Formula & Symmetry & System & Method & Remark & Result & measured \\
\hline
monoclinic Ca2HfTaSb4 & P2/m & - & HSEsol & - & ΘD (elastic) 253.2 K & - \\
cubic Sr2AuCu & Fm-3m & - & AM05 & - & bulk elastic modulus 37 GPa & - \\
cubic Au6MgAl & Fm-3m & - & DFT-r2SCAN & - & ΔHf -0.28 eV per atom & - \\
c-Zr3N4 & I-43d & - & r2SCAN+SOC & - & calculated Eg^dir 0.979 eV & band gap 1.6 eV (cubic (c-Zr3N4)) \\
hexagonal ScAu5 & P-62m & - & HISS & - & calculated band gap Eg 0.00 eV & - \\
tetragonal Ga5P3Sb2 & I-4m2 & - & BEEF-vdW & - & wavenumber of the lowest-lying optical phonon at the Brillouin zone centre (negative if imaginary) 44.83 cm-1 & - \\
LaMnGe & P4/nmm & - & WC & doubtful: it includes the strain energy of another functional's geometry & ΔHf -0.44 eV per atom & - \\
Li & Im-3m & +1.2% uniaxial strain along [001] & DFT-PBEsol & - & average volume per atom 20.2 Å³ per atom & unstrained Li (Im-3m): volume 21.61 Å³/atom (293 K, diffraction) \\